Calculated properties

cubic Ti3Sb
functional: MS2
calculated bandgap: 0.00 eV
lab value: band gap = 0 eV (a metal, no gap)

epsilon-InSe (P-6m2)
functional: HSE06@PBE
calculated bandgap: 0.89 eV
lab value: band gap = 1.31 eV (4 K, near-band-edge photoluminescence peak)

half-Heusler TiCoAs (F-43m), under an applied pressure of 5 GPa
functional: GW (G0W0 from PBE)
calculated bandgap: 1.56 eV

Hg3SSeTe (Imm2)
functional: LDA
calculated bandgap: 0.00 eV

LiPbSi (P63/mmc), cell parameters taken from LiPbGe
functional: AM05
calculated bandgap: 0.00 eV

VPtS4 (P2/m), at 2 GPa
functional: HSE
calculated bandgap: 0.00 eV

Ti3Ta3C4N2 (P4mm)
functional: GGA-PBEsol
calculated bandgap: 0.00 eV

Cu2ZrP2 (P-3m1), uniaxially strained by +2.4% along [0001]
functional: r²SCAN
calculated bandgap: 0.00 eV

Ti2TaMoSi4 (Pmm2), +1.5% (001) biaxial strain, out-of-plane dimension fixed
functional: GGA-PBEsol
calculated bandgap: 0.00 eV

MgZn7O8 (Cm), uniaxial ε_[100] = +3%, ε⊥ = 0
functional: GGA-PBEsol
calculated bandgap: 0.83 eV

ScNbO4 (P-4m2)
functional: GW (G0W0 from PBE)
calculated bandgap: 2.91 eV
lab value: ScNbO4 (P2/c): optical gap = 4.8 eV (from a fit with excitons, not a Tauc plot, at room temperature, by diffuse reflectance, on a powder)

CdSnSeTe (P3m1), cell parameters taken from CdZnSeTe
functional: GGA-PBE
calculated bandgap: 0.00 eV

Sn2Si4C5Ge (Cm)
functional: r²SCAN+rVV10
calculated bandgap: 0.17 eV

YScGa6N8 (C2/m)
functional: r²SCAN+D3(BJ)-ATM
calculated bandgap: 0.27 eV

kesterite Cu2ZnGeTe4, +1.6% (001) biaxial strain, out-of-plane dimension fixed
functional: r²SCAN
calculated bandgap: 0.00 eV

TiWNi2Si4 (P2/m), at 2 GPa
functional: r²SCAN
calculated bandgap: 0.00 eV

Mo4S5Se3 (Cm)
functional: HSE06@PBE
calculated bandgap: 1.16 eV

ZrPtS4 (P2/m), uniaxial ε_[010] = -4.5%, ε⊥ = 0
functional: PBE+D3(BJ)
calculated bandgap: 0.59 eV

α-AlF3 (R-3c), under an applied pressure of 8 GPa
functional: WC
calculated bandgap: 8.21 eV
lab value: AlF3 (R-3c) at ambient pressure: band gap = 11.0 eV (approximate value)

YSc2Al2N5 (R3m)
functional: LDA
calculated bandgap: 0.25 eV

BaSrMg4Sb4 (P-3m1), cell parameters taken from BaSrMg4Bi4
functional: HSE06@PBE
calculated bandgap: 1.46 eV

YScB2N4 (P4/mmm)
functional: LDA
calculated bandgap: 0.00 eV

HfTe5 (Cmcm), under biaxial strain of +2% in the (010) plane
functional: PBE+D3(BJ)
calculated bandgap: 0.00 eV
lab value: unstrained HfTe5 (Cmcm): band gap = 0.01 eV (single crystal, 15 K, ARPES)

Nb3Cr2N5 (C2/m), +3.6% biaxial strain in the (100) plane
functional: GGA-PBEsol
calculated bandgap: 0.00 eV

pyrophanite (MnTiO3)
functional: LDA
calculated bandgap: 1.33 eV

Ta3VO10 (Pm), cell parameters taken from Ta3NbO10
functional: TPSS
calculated bandgap: 0.94 eV

cubic RuSe2
functional: MS2
calculated bandgap: 0.51 eV
lab value: band gap = 0.9 eV

monoclinic ZrO2 (P21/c)
functional: HSE06@PBE
calculated bandgap: 5.58 eV
lab value: band gap = 5.5 eV

tetradymite-type Bi2Se2Te
functional: B3LYP
calculated bandgap: 1.35 eV
lab value: Bi2Se2Te (alloy, R-3m): band gap = 0.25 eV (ARPES at 10-80 K)

La2PbSnO6 (R-3), uniaxially strained by +2.4% along [11-20]
functional: HSE06@PBE
calculated bandgap: 3.68 eV

Y2FeAlO6 (Fm-3m), cell parameters taken from La2FeAlO6
functional: GGA-PBE
calculated bandgap: 0.34 eV

ZrSi2O6 (C222), under an applied pressure of 4 GPa
functional: HSE03
calculated bandgap: 6.48 eV